PET-OMAD-S (machine-learned potential) run on wurtzite AlP (space group P63mc) finished: atomic volume = 20.5 Å³ per atom
r2SCAN run on monoclinic Se4 Ta1 Y1 (space group C2/c) finished: crystal density = 6.491 g/cm^3, mean NN distance = 2.565 Å, cell length a = 8.202 Å, lattice parameter b = 14.18 Å, c = 6.409 Å, lattice angle β of the conventional cell = 126.5 deg
PBE run on β-Ge₃N₄, +1% (0001) biaxial strain finished: static εr = 10.3 [observed: Ge3N4 (amorphous): static permittivity = 8 (film, vapor deposited, average over growth temperatures)]
PBEsol run on monoclinic Ge1 N2 O1 Si1 (space group Cm), -0.75% (100) biaxial strain finished: frequency of the lowest Γ-point optical mode (negative values denote imaginary frequencies) = 211.6 cm^-1, mean electronic dielectric constant ε∞ = 3.729, polarization-averaged long-wavelength refractive index = 1.931
BLYP run on MgNiCo4O8 (space group F-43m) finished: electronic DOS in a window of about ±0.4 eV centered on the Fermi energy = 0.377 states/eV per atom, spin polarization near the Fermi level = -71.53 %, largest local magnetic moment (spin contribution) = 1.234 μ_B
rigid-ion Morse (force field) run on hexagonal ordered Sn₀.₅Si₀.₅O₂ (space group P6̄m2) finished: atomic volume = 22.5 Å³ per atom
vdW-DF-cx run on orthorhombic ordered Hf₀.₇₅Zr₀.₂₅O₂ (space group Pmmm) (remark: doubtful: it includes the strain energy of another functional's geometry) finished: ΔEf = -3.78 eV/atom
PET-OMAD-S (machine-learned potential) run on Cs2NaYCl6 (space group Fm-3m), at 1 GPa finished: atomic volume = 29.0 Å³ per atom [observed: Cs2NaYCl6 (Fm-3m) at ambient pressure: volume = 30.97 Å³/atom (diffraction)]
PBE run on alpha-Cs3Sb2Cl9 (space group P321) finished: cell length a = 7.816 Å, c = 9.489 Å, crystal density = 3.180 g/cm^3, mean NN distance = 2.871 Å, minimum first-shell coordination distance d_min of Cs = 3.811 Å, maximum distance from Cs to its first-shell neighbors = 4.005 Å [observed: a = 7.633, c = 9.345 Å (diffraction)]
PBEsol run on Al4Sb3As (space group P3m1) (remark: doubtful: it includes the strain energy of another functional's geometry) finished: ΔEf = -0.13 eV/atom
LDA run on Os (space group P63/mmc), +2.25% biaxial strain in the (0001) plane finished: electronic DOS in a window of about ±0.2 eV centered on the Fermi energy = 0.571 states/eV per atom, mean carrier speed at the Fermi energy = 7.943 10⁵ m/s, strain-induced change in total energy = 36.20 meV per atom, average in-plane normal stress (+ tensile, − compressive) = 18.30 GPa
PET-OMAD-S (machine-learned potential) run on tetragonal Al2 N1 P1 (space group P4̄m2), +0.8% (110) biaxial strain finished: frequency of the lowest Γ-point optical mode (negative values denote imaginary frequencies) = 209.9 cm^-1
PBEsol run on monoclinic B6 N5 P1 (space group Cm), +1% (010) biaxial strain (remark: doubtful) finished: harmonic mean of the directional hole effective masses = 0.312 m_0
PET-OMat-S (machine-learned potential) run on Li4NBr (space group P-43m) (remark: without LO-TO splitting) finished: highest phonon wavenumber at q = 0 (without LO–TO splitting) = 735 cm^-1
PET-OMat-S (machine-learned potential) run on monoclinic N2 P2 Si3 (space group P2₁/m), in the Ge₃N₂P₂ lattice (remark: without LO-TO splitting) finished: highest phonon wavenumber at q = 0 (without LO–TO splitting) = 857 cm^-1
PBE run on orthorhombic ordered RuCl₀.₅Br₂.₅ (space group Amm2) (remark: doubtful: it includes the strain energy of another functional's geometry) finished: ΔEf = -0.43 eV/atom
PBEsol run on orthorhombic ordered Zr₀.₅Ti₀.₅O₂ (space group Cmmm), +1% (001) biaxial strain (remark: doubtful) finished: me* = 0.89 m_0
HSE06@PBE run on rhombohedral Al1 Ga1 O3 (space group R32), [0001] axis strained uniaxially by +2.4% finished: calculated band gap = 5.34 eV [observed: Al1 Ga1 O3 (alloy, R-3c): band gap = 6.45 eV (film, XPS energy-loss onset)]
PBE run on rhombohedral Cd1 S1 Sn1 Te1 (space group R3m), in the PbCdSTe lattice (remark: doubtful) finished: electronic DOS in a window of about ±0.2 eV centered on the Fermi energy = 0.057 states/eV per atom
PBEsol run on Hf2N2O (space group Cmcm), on the lattice of Ti2N2O (remark: doubtful: this method may have relaxed the cell to another structure than the given one) finished: harmonic mean of the directional hole effective masses = 0.448 m_0
PBEsol run on LaY2LuO6 (space group Pm) finished: calculated band gap = 3.94 eV
PET-MAD-S 1.6 (machine-learned potential) run on cubic B6 La1 (space group Pm3̄m), at p = 2.5 GPa (remark: without LO-TO splitting) finished: highest phonon wavenumber at q = 0 (without LO–TO splitting) = 1072 cm^-1 [observed: B6 La1 (Pm-3m) at ambient pressure: highest zone-centre phonon = 1262 cm⁻¹ (single crystal, A1g mode, highest of the Raman-active modes, Raman scattering)]
LDA run on westerveldite (FeAs), +1.6% (001) biaxial strain finished: calculated band gap = 0.00 eV [observed: unstrained FeAs (Pnma): band gap = 0 eV (metallic, no gap)]
PBE run on cubic Fe1 Mo4 Se8 (space group F4̄3m) finished: crystal density = 6.635 g/cm^3, mean NN distance = 2.448 Å, cell length a = 10.24 Å, mean distance between the iron site and the 4 closest atoms = 2.404 Å
r2SCAN run on trigonal Mg4 S1 Se2 Te1 (space group P3m1) finished: calculated smallest direct gap = 2.236 eV
PBEsol run on orthorhombic Ta1 Ti1 (space group Cmmm), in the HfTa lattice finished: mean NN distance = 2.912 Å, mean distance between the titanium site and the 8 closest atoms = 2.921 Å
r2SCAN run on B2 AuCd finished: atomic volume = 18.9 Å³ per atom [observed: volume = 18.30 Å³/atom (diffraction)]
PBE run on SrCaO2 (space group R-3m), +2.4% uniaxial strain along [0001] finished: avg. transverse strain εT = -0.504 %
SCAN run on monoclinic Ni1 Sb1 Te4 (space group P2/m), +1.6% (010) biaxial strain finished: electronic DOS in a window of about ±0.2 eV centered on the Fermi energy = 0.564 states/eV per atom
HSE06@PBE run on Bi2 S3, 2D sheet finished: ionization potential = 6.37 eV
PBE run on PbTe (space group P63/mmc) (remark: doubtful: the gap is so narrow that the bands may be crossed or inverted) finished: calculated smallest direct gap = 0.220 eV [observed: PbTe (rocksalt, Fm-3m): smallest direct gap = 0.32 eV (300 K, direct)]
PBEsol run on rhombohedral Al1 Ga2 Sc1 Se6 (space group R3) finished: crystal density = 5.241 g/cm^3, mean NN distance = 2.535 Å, cell length a = 6.539 Å, c = 17.59 Å, mean distance between the selenium site and the 4 closest atoms = 2.613 Å